First-principles data

- AgAlCo (P3m1, No. 156), under biaxial strain of +2.4% in the (0001) plane, other dimensions fixed: EAM (force field) strain energy Es 15.78 meV atom⁻¹, average in-plane normal stress (+ tensile, − compressive) 6.638 GPa
- ordered In0.5Ga0.5Se, 2D sheet, in-plane εxx = εyy = +4.8%: DFT-PBEsol ionization potential (IP) 5.8 eV
- INbP (P-6m2, No. 187), at 0.5 gigapascals: DFT (LDA) mean atomic volume 23 A^3/atom
- BInSb2 (R3m, No. 160): RPBE+D3 calculated band gap Eg 0.0 eV
- ordered Na0.5Li0.5S (P-6m2, No. 187): MACE-MPA-0 (machine-learned potential) heat of formation -0.8 eV atom⁻¹
- B2 ErZn (Pm-3m): DFT-PBEsol density ρ 8.971 g/cc, mean nearest-neighbour distance 3.036 Å, a-axis length 3.505 Å, mean distance d_avg of the 8 nearest atoms from the Er site 3.036 Å; vs observed: a = 3.532 Å (CsCl type, 298 K)
- CuBe2As2 (P-3m1): PW91 density of states within about 0.2 eV of the Fermi energy 0.279 states/eV per atom
- Ru5Si3 (Pbam, No. 55), under biaxial strain of -0.8% in the (001) plane: DFT-PBEsol mean atomic volume 13 A^3/atom
- ordered WS0.5Se1.5, 2D sheet, uniaxial ΔL/L0 = +1.6% along the in-plane direction orthogonal to a shortest lattice vector: TPSS (remark: doubtful) electron affinity χ 3.8 eV
- beta-tin nitride: SevenNet-l3i5+D3(BJ) (machine-learned potential) heat of formation 0.2 eV atom⁻¹
- InGa4AlAs6 (Cm): PET-OMat-S (machine-learned potential) GH 35.02 GPa, VRH-averaged elastic modulus E 87.68 GPa
- TaNb2C3 (Immm), +1% biaxial strain in the (001) plane: PW91 mean atomic volume 11 A^3/atom
- 27R-silicon carbide (R3m, No. 160): WC (remark: doubtful: it includes the strain energy of another functional's geometry) heat of formation -0.3 eV atom⁻¹; vs observed: SiC (β, cubic, F-43m): formation enthalpy -65.3 kJ/mol (298 K)
- half-Heusler NiSiTi, +1.6% strain along the [111] axis, no transverse cell relaxation: DFT-PBE (remark: without LO-TO splitting) highest-frequency Γ mode without LO–TO splitting 322 cm⁻¹
- NiO2Zn (R-3m, No. 166): rev-vdW-DF2 density of states within about 0.2 eV of the Fermi energy 0.480 states/eV per atom, degree of spin polarisation around EF -49.17 %, maximum spin magnetic moment on a single atom 1.253 μB
- AsCN4Ta6 (Pm, No. 6), under uniaxial strain of +2% in the [100] direction: DFT-PBE maximum first-shell Ta–neighbour separation r_max 2.498 Å, mean ε_trans -0.607 %
- TiWO5 (Amm2): MACE-MPA-0 (machine-learned potential) mean atomic volume 14 A^3/atom
- ordered Mg0.2Cd0.8O (I-4m2, No. 119): DFT-r2SCAN (remark: doubtful: it includes the strain energy of another functional's geometry) heat of formation -1.5 eV atom⁻¹
- CaLi2O4Zr (P-3m1, No. 164): DFT (LDA) heat of formation -3.0 eV atom⁻¹
- PbSeO3 (lead selenite), 2D sheet: DFT (LDA) electron band mass 1.14 m0
- B2 MoTa, +5.4% shear, axes [001] and [110]: EAM (force field) (remark: without LO-TO splitting) highest-frequency Γ mode without LO–TO splitting 198 cm⁻¹
- InFeO3 (R32), -1.5% uniaxial strain along [0001]: SevenNet-0 (machine-learned potential) mean atomic volume 12 A^3/atom; vs observed: unstrained InFeO3 (P63/mmc): volume 11.67 Å³/atom (296 K, diffraction)
- ZrSSe, sheet: HSE03 ionization potential (IP) 6.4 eV
- C5Si7 (P3m1, No. 156): Tersoff (force field) mean atomic volume 12 A^3/atom